First-principles data

| formula | symmetry | system | experimental value | theory | remark | ionization energy [eV] |
|---|---|---|---|---|---|---|
| RbSmSe2 | R-3m | (11-20) surface, 4.3 Å film | - | r2SCAN+SOC | - | 5.06 |
| Sr2NF | - | (001) slab, ca. 13 Å thick, outermost fluorine exchanged for bromine | - | hybrid DFT (HSE06) | - | 4.29 |
| PbMn2Br6 | - | Te substituting for Br (next to 3 Mn) in a sheet, 1 out of 18 | - | DFT (r2SCAN) | - | 5.82 |
| (010)-oriented orthorhombic CdS surface | #59 | d_slab = 19.1 Å | CdS (P63mc): ionisation energy = 7.26 eV (photoemission) | hybrid DFT (HSE06) | - | 6.52 |
| (11-20)-oriented rhombohedral Cs4HgP2 surface | #166 | d_slab = 15.3 Å | - | vdW-DF3-opt2 | - | 2.53 |
| (100)-oriented tetragonal RaZnPF surface | #129 | d_slab = 8.3 Å | - | r2SCAN+D4 | - | 3.67 |
| CdPbAsP | Cc | (010) surface, 12.9 Å film | - | WC | - | 4.87 |
| (11-20)-oriented trigonal MgBeZnTe3 surface | #156 | d_slab = 4.2 Å | - | hybrid DFT (HSE06) | - | 6.24 |
| (010)-oriented monoclinic Ag3Cd2BiO6 surface | #12 | d_slab = 10.1 Å | - | v2-sregTM | - | 5.11 |
| (11-20)-oriented trigonal Y2CF2 surface | #164 | d_slab = 9.1 Å | - | DFT-PBEsol | - | 3.02 |
| (100)-oriented monoclinic MnBiS2Br surface | #12 | d_slab = 18.7 Å | - | DFT (r2SCAN) | not the ground state | 4.30 |
| (001)-oriented α-Gd2S3 surface | - | d_slab = 15.1 Å | - | DFT-PBEsol | - | 4.45 |
| (010)-oriented monoclinic CsAsH surface | #12 | d_slab = 14.1 Å | - | DFT (r2SCAN) | - | 2.55 |
| (100)-oriented tetragonal SrAgTeF surface | #129 | d_slab = 8.6 Å | - | DFT (r2SCAN) | - | 3.35 |
| (100)-oriented monoclinic In2Ga2S5Se surface | #5 | d_slab = 18.6 Å | - | DFT (LDA) | doubtful: the cells may differ in a second way, such as a distortion that only some of them made, so their differences needn't come from the stated change | 6.13 |
| WMoSSe3 | Pmc21 | sheet, 1 layer | - | r2SCAN+D3(BJ) | doubtful | 5.73 |
| monoclinic Hf3Ti2S5Se5 | #8 | nanosheet, number of layers: 1 | - | HSE06+D3(BJ) | - | 6.08 |
| Cs3Bi2Cl9 | P321 | (0001) surface, 9.4 Å film | - | N12-SX | - | 6.86 |
| (010)-oriented monoclinic Mg3S2Se surface | #9 | d_slab = 18.3 Å | - | DFT (LDA) | - | 6.46 |
| (100)-oriented orthorhombic HgZn4S3Se2 surface | #44 | d_slab = 7.9 Å | - | DFT (r2SCAN) | - | 5.89 |
| InGa2As2Sb | Imm2 | (100) surface, 8.4 Å film | - | DFT (LDA) | - | 4.84 |
| SnO2 | Fd-3m | (001) surface, 4.5 Å film | SnO2 (P42/mnm): ionisation energy = 8.6 eV | HSE06@PBE | - | 7.60 |
| (110)-oriented monoclinic BaAg3Sb2 surface | #12 | d_slab = 4.4 Å | - | DFT (r2SCAN) | - | 3.25 |
| (100)-oriented tetragonal Na2InGaSe4 surface | #82 | d_slab = 6.7 Å | - | DFT-PBEsol | - | 5.42 |
| (110)-oriented orthorhombic In2AlAs3 surface | #20 | d_slab = 11.3 Å | - | DFT (r2SCAN) | - | 4.83 |
| trigonal Hf2SnSe6 | #162 | nanosheet, 4 layers thick | - | HSE12 | - | 6.51 |
| (110)-oriented tetragonal SnS2 surface | #122 | d_slab = 8.1 Å | SnS2 (P-3m1): ionisation energy = 6.44 eV (single crystal, 300 K, slight surface contamination, possible band bending, XPS) | DFT-PBEsol | - | 6.48 |
| (100)-oriented orthorhombic Lu2Te3 surface | #70 | d_slab = 8.4 Å | - | WC | - | 4.85 |
| InAlSe2 | C2/c | (001) surface, 22.1 Å film | - | LAK | - | 4.92 |
| MgCdHg3S5 | R3m | (11-20) surface, 8.3 Å film | - | HSEsol | - | 6.40 |
| RaCa2As2 | P-3m1 | (11-20) surface, 12.2 Å film | - | hybrid DFT (HSE06) | - | 3.95 |
| (111)-oriented cubic Li2PtH6 surface | #225 | d_slab = 11.4 Å | - | hybrid DFT (HSE06) | - | 6.85 |